First-principles data

| crystal | symmetry | method | result | observed |
|---|---|---|---|---|
| Li2MgNi3O8 | R-3m | r2SCAN meta-GGA | rigidity modulus 71 GPa; E 178 GPa | - |
| FePt | I41/amd | r2SCAN meta-GGA | formation energy -0.28 eV atom⁻¹ | FePt (P4/mmm): formation enthalpy = -0.2384 eV/atom (high-temperature direct synthesis calorimetry) |